Calculated properties

r²SCAN+D3(BJ) gives GaAlO3 (R3m) (+1% biaxial strain in the (0001) plane) a computed VBM–CBM gap of 3.03 eV. In the lab, GaAlO3 (alloy, R-3c) shows a band gap of 6.45 eV (film, XPS energy-loss onset). DFT-PBEsol gives ordered MgS0.5Te0.5 (P-4m2, tetragonal) a computed VBM–CBM gap of 1.59 eV. DFT (LDA) predicts that wurtzite cadmium sulfide (P63mc, hexagonal) has a computed VBM–CBM gap of 1.03 eV. In the lab, it shows a band gap of 2.41 eV (wurtzite, direct). WC gives sodium hydride (Fm-3m, cubic) a computed VBM–CBM gap of 3.67 eV. DFT-HSE06 gives 8H-silicon carbide (initial space group P63mc, form 2) a computed VBM–CBM gap of 2.71 eV. As measured, SiC (P63mc) has a band gap of 2.86 eV (8H, indirect, exciton gap). DFT-PBEsol gives BaS3 (P-421m) (-1% biaxial strain in the (110) plane) a computed VBM–CBM gap of 1.29 eV. When BaS3 (P-421m) is measured, the optical gap is 2.6 eV (give or take 0.1, at room temperature, from a Tauc plot of transmittance, on a polycrystalline film). HSE06@PBE predicts that defect chalcopyrite mercury thiogallate has a computed VBM–CBM gap of 2.69 eV. Experimentally, it has a band gap of 2.79 eV (300 K, data interpreted as indirect gap, unpolarized, optical measurements). DFT-PBE predicts that gallium(III) sulfide (R-3c, rhombohedral) has a computed VBM–CBM gap of 0.20 eV. Measurements on Ga2S3 (monoclinic, Cc) find a band gap of 3.05 eV (single crystal, 300 K, thermoreflectance). AM05 gives fluorite CdF2 (Fm-3m) a computed VBM–CBM gap of 2.97 eV. When CdF2 (Fm-3m) is measured, the band gap is 8.0 eV (approximate value). DFT-PBEsol predicts that NbWAlC (P63mc, hexagonal) has a computed VBM–CBM gap of 0.00 eV. HSEsol predicts that marcasite-type FeSe2 (Pnnm) (-2% uniaxial strain along [001]) has a computed VBM–CBM gap of 1.35 eV. Experimentally, unstrained FeSe2 (Pnnm) has a band gap of 0.9 eV. HSE06@PBE predicts that Zn2SeS (P-4m2) has a computed VBM–CBM gap of 2.73 eV. DFT-PBE predicts that zircon-type hafnium silicate (under 3 GPa pressure) has a computed VBM–CBM gap of 5.32 eV. When HfSiO4 (amorphous) at ambient pressure is measured, the band gap is 6.0 eV. PBE+D3(BJ) predicts that B1 magnesium sulfide has a computed VBM–CBM gap of 2.68 eV. HSE06@PBE gives CuAu-ordered Ga0.5Al0.5As (P-4m2, tetragonal) a computed VBM–CBM gap of 1.78 eV. HSEsol gives α-NiS (P63/mmc) a computed VBM–CBM gap of 0.00 eV. Experiment gives NiS (P63/mmc) a band gap of 0.15 eV (hexagonal NiAs-type, low-temperature phase, single crystal, optical reflectivity). HSE06@PBE predicts that B3PN2 (Imm2, orthorhombic) has a computed VBM–CBM gap of 1.53 eV. HSE06@PBE predicts that antifluorite Rb2Se (Fm-3m) (+1.5% biaxial strain in the (001) plane, other dimensions held) has a computed VBM–CBM gap of 2.57 eV. WC gives rock salt cesium fluoride (Fm-3m, cubic) a computed VBM–CBM gap of 5.47 eV. When it is measured, the band gap is 10.0 eV. DFT-PBEsol predicts that BeZnS2 (P-4m2, tetragonal) (under uniaxial strain of -3.6% in the [100] direction) has a computed VBM–CBM gap of 2.56 eV. SCAN predicts that wurtzite magnesium selenide (P63mc, hexagonal) has a computed VBM–CBM gap of 3.35 eV. As measured, MgSe (zinc blende, F-43m) has a band gap of 4.05 eV (300 K). HSE06@PBE predicts that MgCdS2 (P-4m2) (+3% biaxial strain in the (001) plane, other dimensions held) has a computed VBM–CBM gap of 2.91 eV. DFT-PBE gives A15 Nb3Ga (keeping the Nb3Sb lattice) a computed VBM–CBM gap of 0.00 eV. As measured, unstrained Nb3Ga (A15, Pm-3n) has a band gap of 0 eV (a metal, no gap). DFT (LDA) predicts that Al2PSb (P3m1) (-4.5% biaxial strain in the (0001) plane, other dimensions held) (remark: doubtful: the gap is so narrow that the bands may be crossed or inverted) has a computed VBM–CBM gap of 0.07 eV. GW (G0W0@PBE) gives ordered AlP0.5As0.5 (P3m1, trigonal) a computed VBM–CBM gap of 2.41 eV. GLLB-SC predicts that marcasite-type osmium diphosphide (Pnnm, orthorhombic) has a computed VBM–CBM gap of 1.36 eV. Experimentally, OsP2 (Pnnm) has an optical gap of 1.2 eV (ceramic, 298 K, diffuse reflectance). GW (G0W0@PBEsol) predicts that ordered Mg0.5Zn0.5O (P-6m2, hexagonal) has a computed VBM–CBM gap of 3.04 eV. Experiment gives Mg0.5Zn0.5O (alloy) a band gap of 4.5 eV (film, metastable solid solution). DFT-PBE gives hexagonal diamond silicon (P63/mmc, hexagonal) (-1.5% equibiaxial strain in (10-10)) a computed VBM–CBM gap of 0.18 eV. In experiments on unstrained Si (4-layer polytype, P63/mmc), the band gap is 1.2 eV (optical transmission). GW (G0W0@PBE) gives LiBaF3 (Pm-3m) (+2% uniaxial strain along [001]) a computed VBM–CBM gap of 9.73 eV. Measurements on unstrained LiBaF3 (Pm-3m) find an optical gap of 10.08 eV (single crystal, VUV absorption edge). GW (G0W0@PBE) predicts that aluminum antimonide (F-43m, cubic) has a computed VBM–CBM gap of 1.70 eV. Measurements on AlSb (F-43m) find a band gap of 1.63 eV (300 K). DFT (LDA) predicts that PtAuCu6 (Fm-3m, cubic) has a computed VBM–CBM gap of 0.00 eV. DFT-PBE predicts that marcasite-type ruthenium diarsenide (Pnnm, orthorhombic) (-0.75% equibiaxial strain in (100)) has a computed VBM–CBM gap of 0.41 eV. Measurements on unstrained RuAs2 (Pnnm) find a band gap of 0.69 eV (powder, temperature-dependent resistivity).